Calculated properties

We ran PBE on TiTaC2 (space group R3m) (+2% biaxial strain in the (0001) plane) and found that its density of states within about 0.2 eV of the Fermi energy is 0.359 states/eV per atom, its ⟨vF⟩ is 4.723 10⁵ m/s, its strain energy is 9.882 meV per atom and its average in-plane stress (tensile positive) is 5.764 GPa.
We ran HSE06 on MnZnS2 (space group Cm) (+1% biaxial strain in the (001) plane) and found that its calculated bandgap is 2.97 eV.
We ran rev-vdW-DF2 on Zn₂SnMgO₄ (space group Cm, monoclinic) (+4.5% uniaxial strain along [001]) and found that its V/N is 12.8 A^3/atom.
We ran PBE+D3(BJ) on WMoS3Te (space group P3m1) (remark: without LO-TO splitting) and found that its top zone-centre optical mode is 429 cm⁻¹.
We ran SevenNet-0+D3(BJ) (machine-learned potential) on MgSiNSb (space group P3m1, trigonal) (+1% uniaxial strain along [0001]) (remark: doubtful: it relaxed to a cell whose proportions differ from the given one's by over 8%) and found that its min. optical phonon freq. at Γ (imag. as negative) is 94.78 cm⁻¹.
We ran PBEsol on Sn2HfGeAs4 (space group Cm) and found that its density is 5.846 g/cm3, its nearest-neighbor distance averaged over all atoms is 2.506 Å, its length of lattice vector a is 11.21 Å, its b lattice parameter is 7.223 Å, its lattice constant c is 6.635 Å and its angle between the a and c axes of the conventional cell is 123.6 degrees.
We ran rev-vdW-DF2 on H₂CoO₂ (space group P3̄m1, trigonal) (+1.6% biaxial strain in the (0001) plane, other dimensions held) and found that its net spin moment is 0.60 μB/atom.
When Pd3Nb2Se8 (space group Pbam) is calculated with BLYP, the electron effective mass is 0.60 m0.
We ran mBJ on ZnCd₂BeSe₄ (space group Pm, monoclinic) (+1.5% biaxial strain in the (100) plane, other dimensions held) and found that its electron effective mass is 0.20 m0.
We ran MACE-MPA-0 (machine-learned potential) on Ti₂PbSnO₆ (space group P4mm, tetragonal) and found that its Voigt–Reuss–Hill shear modulus is 37.88 GPa, its VRH Young's modulus is 95.81 GPa, its C11 is 191.8 GPa, its C12 is 35.51 GPa, its C13 is 34.87 GPa and its C33 is 74.79 GPa.
When Sn₆Cu₅Au (space group C2/m, monoclinic) (+3% biaxial strain in the (010) plane) is calculated with PBE, the length of lattice vector a is 13.04 Å, the b lattice parameter is 4.082 Å, the lattice constant c is 9.309 Å, the density is 8.226 g/cm3, the nearest-neighbor distance averaged over all atoms is 2.684 Å and the minimum first-shell distance around Cu is 2.609 Å.
We ran PBE on MnAs (space group P6₃/mmc, hexagonal) and found that its density of states within about 0.2 eV of the Fermi energy is 0.678 states/eV per atom, its ⟨vF⟩ is 3.369 10⁵ m/s, its electron spin polarization in an energy window around EF is -18.33 % and its largest local spin magnetic moment μ_spin is 2.782 Bohr magnetons. In experiments on MnAs (P63/mmc), the ordered moment is 3.3 μB (for Mn, at 4 K, by neutron diffraction).
We ran PBEsol on PdCo₃Fe₄ (space group P4/mmm, tetragonal) (P4/mmm order with 33% unlike pairs) and found that its density is 9.033 g/cm3 and its nearest-neighbor distance averaged over all atoms is 2.434 Å.
We ran r²SCAN on Sc5AlN6 (space group P-3m1) and found that its calculated smallest direct gap is 1.595 eV.
When Hf₂CAs (space group R3̄m, rhombohedral) is calculated with PBEsol, the V/N is 15.6 A^3/atom.
We ran PBEsol on VMn (space group Pm-3m) (remark: doubtful) and found that its density of states within about 0.2 eV of the Fermi energy is 0.357 states/eV per atom.
When NbTi₂Ba₃O₉ (space group Cmmm, orthorhombic) is calculated with MACE-MPA-0 (machine-learned potential) (remark: without LO-TO splitting), the top zone-centre optical mode is 513 cm⁻¹.
When ordered Ta₀.₂₅Nb₀.₇₅P (space group C2/m, monoclinic) is calculated with r²SCAN, the density is 7.424 g/cm3, the nearest-neighbor distance averaged over all atoms is 2.472 Å, the length of lattice vector a is 11.86 Å, the b lattice parameter is 3.559 Å, the lattice constant c is 6.253 Å and the angle between the a and c axes of the conventional cell is 98.64 degrees.
We ran PET-OMat-S (machine-learned potential) on ZnSeO₃ (space group Pbca, orthorhombic) (+2.25% uniaxial strain along [100]) and found that its V/N is 14.5 A^3/atom. In the lab, unstrained ZnSeO3 (Pbca) shows a volume of 13.40 Å³/atom (diffraction).
We ran HSE06@PBE on Te3MoO12 (space group R-3) (+1% biaxial strain in the (0001) plane) and found that its calculated smallest direct gap is 3.091 eV.
We ran LDA on Cr3Si-type Nb₃Sb (-3.6% biaxial strain in the (001) plane) (remark: doubtful) and found that its density of states within about 0.2 eV of the Fermi energy is 0.463 states/eV per atom.
When PbTlI₂Br (space group P4/mmm, tetragonal) (at 1.5 GPa) is calculated with BLYP, the V/N is 47.9 A^3/atom.
When ordered W₀.₇₅Mo₀.₂₅S₂ (space group Pmm2, orthorhombic) is calculated with rev-vdW-DF2, the calculated bandgap is 0.80 eV. In the lab, W0.75Mo0.25S2 (alloy, P63/mmc) shows a band gap of 2.27 eV (1 layer, 300 K, scanning tunnelling spectroscopy).
We ran r²SCAN on ordered Sc₀.₈₇₅Ga₀.₁₂₅N (space group C2/m, monoclinic) and found that its hole conductivity effective mass (directional harmonic mean) is 0.419 m0.